monoclinic Nb6C5, (110) face, 13.5 Å slab
functional: MACE-MPA-0 (machine-learned potential)
surface formation energy: 2.26 J/m^2

zinc-blende GaBi, neutral gallium antisite on the bismuth site, supercell of 32 atoms, under gallium-rich conditions
functional: PBE
energy of formation: 0.48 eV

CsCl-type RuSi [Pm-3m], germanium incorporated on the silicon sublattice, 1 out of 16
functional: r2SCAN
lattice parameter a: 2.923 Å
average distance from the dopant site to its 8 nearest neighbors: 2.560 Å
per-atom volume change ΔV/V_0: 0.675 %

MgGeN2 [P3m1]
functional: MS2
remark: doubtful: it includes the strain energy of another functional's geometry
E_form: -0.44 eV/atom

Bi2Te2S [R-3m], sheet, 2 layers
functional: PBE+D3(BJ)
calculated minimum direct band gap: 0.643 eV
observed: bulk Bi2Te2S (R-3m): band gap 0.22 eV (polycrystal, from the Seebeck coefficient against temperature)

SnHfGe2 [R3m], (11-20) face, 4.3 Å slab
functional: PBE
remark: doubtful: the cells may differ in a second way, such as a distortion that only some of them made, so their differences needn't come from the stated change
density of electronic states g(E) within roughly 0.2 eV on either side of the Fermi level: 0.553 states/eV per atom

Ga3Al2N5 [Cm], neutral Al-on-Ga antisite (site 3 of 3), 30-atom cell, from the pure elements
functional: SevenNet-0 (machine-learned potential)
energy of formation: -1.86 eV

MoNi [P4/nmm], (110) surface, 11.1 Å film
functional: PBEsol
remark: doubtful: it includes the strain energy of another functional's geometry
surface formation energy: 2.50 J/m^2